First-principles data

## Ni12Ga4B (nickel gallium boride) in No. 123, (101) face, slab: large
r²SCAN results
r2SCAN-calculated adsorption energy E_ads for H2O: -0.53 eV
r2SCAN-calculated adsorption energy E_ads for NH3: -1.08 eV
H2O adsorption energy minus NH3 adsorption energy with the r2SCAN meta-GGA functional: 0.54 eV

## AsO2 in C2/c
G0W0 with spin-orbit coupling results
computed energy gap: 4.22 eV

## Y4GaN3 (yttrium gallium nitride) in No. 194, (21-30) face
r²SCAN results
work function: 2.40 eV

## Cu3SbS3 in No. 198
r2SCAN+rVV10 results
mass density: 4.68 g/cm³
energy above the convex hull of competing phases: 101 meV atom⁻¹
atomization energy per atom: 3.70 eV/atom
observed: Cu3SbS3 (skinnerite, monoclinic, P21/c): density = 5.07 g/cm³ (single crystal)

## CsNdSe2 (cesium neodymium selenide) in No. 194
r2SCAN+rVV10 results
heat of formation: -2.03 eV/atom

## Sr5Pt6Ga6 intermetallic in No. 229, (211) face
r²SCAN results
work function: 3.17 eV

## CsTi9B12Sb6 in No. 162
r2SCAN+rVV10 results
volume: 15.7 Å³ per atom

## BiScO3 in C2/c, (111) surface
r²SCAN results
remark: with the H2O split
energy of adsorption of H2O: -1.11 eV

## Li2ZnGaAlS5 in No. 21
r2SCAN+rVV10 results
B_0: 59 GPa

## RbLi2Bi3Te3S3 in C2/m
HSE results
computed minimum direct band gap: 1.96 eV
computed E_g (with SOC): 1.07 eV

## KLiMgSiTe4 in No. 82
the study of doping limits (r2SCAN, against HSE06's band edges) results
upper limit of the Fermi level under n-type doping, measured down from the CBM: 0.97 eV

## Ga3BO6 in Pnma
HSE results
computed energy gap: 4.92 eV

## NiPdSb2 (nickel palladium antimonide) in No. 164
r2SCAN+rVV10 results
volume: 18.7 Å³ per atom

## TiVMo in P3m1
r²SCAN results
remark: the magnetic order is undecided
maximum local magnetic moment: 0.66 Bohr magnetons
magnetization: 0.11 T
absolute value of the spin polarization at E_F: 10 %
energetic preference for ferromagnetism over the lowest-lying alternative ordering: 0.0 meV per magnetic atom

## MnCoPtSn intermetallic in No. 131
r²SCAN results
mass density: 11.71 g/cm³
energy above the convex hull of competing phases: 62 meV atom⁻¹
atomization energy per atom: 4.58 eV/atom
DOS at E_F: 0.28 per eV per atom

## Sc3InS6 (scandium indium sulfide) in No. 146
HSE results
volume: 21.4 Å³ per atom

## WTcIr2 intermetallic in No. 40
r²SCAN results
magnetic moment: 0.00 μ_B/atom

## RbNbTeO6 in No. 74
r²SCAN results
heat of formation: -2.06 eV/atom

## Sc2Co3Ga in R-3m, (02-21) surface
r²SCAN results
γ_surf: 1.90 J/m²

## Si3Te2O12 in No. 148, (0001) face
r²SCAN results
ionisation energy: 7.39 eV

## wurtz-stannite Cu2CdSiS4
r2SCAN+rVV10 results
mass density: 4.35 g/cm³
energy above the convex hull of competing phases: -16 meV atom⁻¹
atomization energy per atom: 3.98 eV/atom
observed: density = 4.27 g/cm³ (orthorhombic, X-ray density)

## Cu3As (tricopper arsenide) in No. 194
r2SCAN+rVV10 results
volume: 12.7 Å³ per atom
observed: Cu3As (P-3c1): volume = 13.48 Å³/atom (diffraction)

## Lu3ZrC3 (lutetium zirconium carbide) in No. 214, hydrogen interstitial defect (H_i)
r²SCAN results
single-atom hydrogen binding energy in the host: 1.31 eV
volume change on inserting one H atom: -1.9 Å³
change in the cell's net magnetic moment due to a single hydrogen interstitial: -0.97 Bohr magnetons

## Ca2PtCuAs2 in P-6m2, (11-24) surface
r²SCAN results
work function: 4.00 eV